When NbZrAg (space group I4mm) (constrained to the HfZrAg lattice) is calculated with WC, the DOS within ~0.2 eV of EF is 1.486 states/eV per atom and the average electron speed at the Fermi level is 2.415 10⁵ m/s.

In experiments on BaMn2Sb2 (I4/mmm), the ordered moment is 3.83 μB (for Mn, at 6 K, by neutron diffraction, on a single crystal). We ran vdW-DF-C09 on BaMn2Sb2 (space group I4/mmm) (ε = +3% along [100], all other strain components zero) (remark: not the ground state) and found that its DOS within ~0.2 eV of EF is 0.852 states/eV per atom, its spin polarisation near the Fermi level is -41.29 % and its largest local magnetic moment (spin contribution) is 3.495 μ_B.

When Zr2Sn (space group P63/mmc) is calculated with r²SCAN (remark: doubtful), the DOS within ~0.2 eV of EF is 0.296 states/eV per atom, the in-plane Drude plasma frequency is 1.181 eV and the basal-plane resistivity scaling figure of merit (ρ0λ) is 114.3 10⁻¹⁶ Ω m².

We ran r²SCAN on TaIrPdNi (space group I-4m2) and found that its DOS within ~0.2 eV of EF is 0.638 states/eV per atom and its average electron speed at the Fermi level is 3.421 10⁵ m/s.

We ran r²SCAN on CuAl5 (space group P2/m) (constrained to the AgAl5 lattice) and found that its DOS within ~0.2 eV of EF is 0.367 states/eV per atom.

When Ga3AsSb2 (space group P3m1) is calculated with BLYP, the DOS within ~0.2 eV of EF is 0.059 states/eV per atom.

When gamma''-NbNi3 (space group I4/mmm) (+0.5% uniaxial strain along [110]) is calculated with r²SCAN, the DOS within ~0.2 eV of EF is 0.398 states/eV per atom, the average electron speed at the Fermi level is 4.202 10⁵ m/s, the strain energy is 0.255 meV per atom and the stress along the uniaxial loading direction (positive for tension) is 1.337 GPa.

When Ba2TiS2Te2 (space group I4/mmm) (constrained to the Ba2ZrS2Te2 lattice) is calculated with r2SCAN-L, the DOS within ~0.2 eV of EF is 0.236 states/eV per atom.

We ran AM05 on A15 V3Si (space group Pm-3n) and found that its DOS within ~0.2 eV of EF is 1.554 states/eV per atom.

We ran r2SCAN+rVV10 on LaRuAsO (space group P4/nmm) and found that its DOS within ~0.2 eV of EF is 0.251 states/eV per atom.

In the lab, unstrained Fe0.5Ni0.5 (alloy, Fm-3m) shows an ordered moment of 2.6 μB (for Fe, neutron diffraction and magnetometry). We ran GGA-PBEsol on L10 NiFe (uniaxial strain ∥ [100]: +1.5%) and found that its DOS within ~0.2 eV of EF is 0.638 states/eV per atom, its spin polarisation near the Fermi level is -37.41 %, its largest local magnetic moment (spin contribution) is 2.624 μ_B, its strain energy is 2.059 meV per atom and its stress along the uniaxial loading direction (positive for tension) is 4.492 GPa.

We ran DFT-LDA on TiNbVBi (space group I4/mmm) ((100) biaxial strain, ε = +1%) and found that its DOS within ~0.2 eV of EF is 0.809 states/eV per atom.

When ZrVC (space group P2_1/m) is calculated with GAM, the DOS within ~0.2 eV of EF is 0.833 states/eV per atom.

We ran SG4 on Hf2TiN3 (space group Immm) and found that its DOS within ~0.2 eV of EF is 0.367 states/eV per atom.

When LaCuSb (space group I4_1md) (constrained to the LaPtSb lattice) is calculated with r²SCAN, the DOS within ~0.2 eV of EF is 0.626 states/eV per atom, the ħω_p (directional average) is 2.590 eV, the in-plane Drude plasma frequency is 2.873 eV, the ωp ∥ c is 1.901 eV, the directionally averaged resistivity–mean free path product is 24.46 10⁻¹⁶ Ω m² and the basal-plane resistivity scaling figure of merit (ρ0λ) is 19.89 10⁻¹⁶ Ω m².

We ran r²SCAN on YRu2P2 (space group I4/mmm) and found that its DOS within ~0.2 eV of EF is 0.351 states/eV per atom.

When Ti2NbSn (space group P4/mmm) is calculated with GGA-PBEsol, the DOS within ~0.2 eV of EF is 0.738 states/eV per atom, the average electron speed at the Fermi level is 3.544 10⁵ m/s, the Hill shear modulus is 60.34 GPa, the Young's modulus (Voigt–Reuss–Hill average) is 157.1 GPa, the elastic stiffness coefficient c11 is 188.0 GPa and the elastic stiffness coefficient c12 is 115.2 GPa.

When ordered LaCo2As0.5P1.5 (space group Amm2) is calculated with PBEsol+SOC, the DOS within ~0.2 eV of EF is 0.682 states/eV per atom, the largest local magnetic moment (spin contribution) is 0.594 μ_B and the maximum absolute local orbital moment is 0.026 μ_B.

When MoRh2Zn (space group I4/mmm) is calculated with GGA-PBEsol, the DOS within ~0.2 eV of EF is 0.684 states/eV per atom, the average electron speed at the Fermi level is 3.263 10⁵ m/s, the Hill shear modulus is 85.43 GPa, the Young's modulus (Voigt–Reuss–Hill average) is 230.3 GPa, the elastic stiffness coefficient c11 is 303.7 GPa and the elastic stiffness coefficient c12 is 231.1 GPa.

When Sc2HfAu (space group P4/mmm) is calculated with WC, the DOS within ~0.2 eV of EF is 1.109 states/eV per atom and the average electron speed at the Fermi level is 2.818 10⁵ m/s.

We ran GFN1-xTB (tight binding) on NbMoS3Se (space group P3m1) (uniaxial strain ∥ [11-20]: -1.5%) (remark: doubtful: it relaxed to a cell whose proportions differ from the given one's by over 8%) and found that its DOS within ~0.2 eV of EF is 0.775 states/eV per atom, its strain energy is 1.347 meV per atom and its stress along the uniaxial loading direction (positive for tension) is -1.858 GPa.

We ran SCAN on ordered MgHf0.5Zr0.5Pt2 (space group P4/mmm) and found that its DOS within ~0.2 eV of EF is 0.449 states/eV per atom.

When TiRu2RhAl2 (space group Cmmm) (uniaxial strain ∥ [010]: -1.2%) is calculated with DFT-LDA, the DOS within ~0.2 eV of EF is 0.419 states/eV per atom.

When Mo3W5 (space group I-4m2) (on the lattice of Nb3W5) is calculated with rev-vdW-DF2, the DOS within ~0.2 eV of EF is 0.536 states/eV per atom.

We ran rev-vdW-DF2 on ordered Hf1.5Zr0.5Sn (space group P-4m2) and found that its DOS within ~0.2 eV of EF is 0.709 states/eV per atom.

We ran vdW-DF on alpha-Ti ((10-10) biaxial strain, ε = +1.2%) and found that its DOS within ~0.2 eV of EF is 1.218 states/eV per atom, its average electron speed at the Fermi level is 2.572 10⁵ m/s, its strain energy is 2.899 meV per atom and its mean biaxial stress (tension positive) is 2.017 GPa.

We ran r²SCAN on Pt6Zn2N (space group Fm-3m) (constrained to the Ni6Zn2N lattice) and found that its DOS within ~0.2 eV of EF is 0.441 states/eV per atom.

When CuZn2Ge (space group P6_3/mmc) is calculated with LDA+SOC, the DOS within ~0.2 eV of EF is 0.321 states/eV per atom.

We ran AM05 on Zr2TiPtSi4 (space group Pm) (constrained to the Zr2TiNiSi4 lattice) (remark: doubtful: the average over energy may be far from the value at the Fermi level itself, and can even change the other way) and found that its DOS within ~0.2 eV of EF is 0.423 states/eV per atom.

We ran HSE on cubic ReO3 (space group Pm-3m) and found that its DOS within ~0.2 eV of EF is 0.173 states/eV per atom and its average electron speed at the Fermi level is 10.86 10⁵ m/s.

When Ca2FeWO6 (space group Fm-3m) is calculated with AM05 (remark: doubtful: the run may have ended in a false, metastable or unconverged electronic or spin state), the DOS within ~0.2 eV of EF is 0.487 states/eV per atom, the spin polarisation near the Fermi level is -30.73 % and the largest local magnetic moment (spin contribution) is 2.044 μ_B.

We ran MS2 on HfGe (space group P6_3/mmc) (relaxed from the NiAs structure type) and found that its DOS within ~0.2 eV of EF is 0.367 states/eV per atom, its average electron speed at the Fermi level is 4.475 10⁵ m/s and its energy per atom referenced to the Fm-3m structure is 120.2 meV per atom.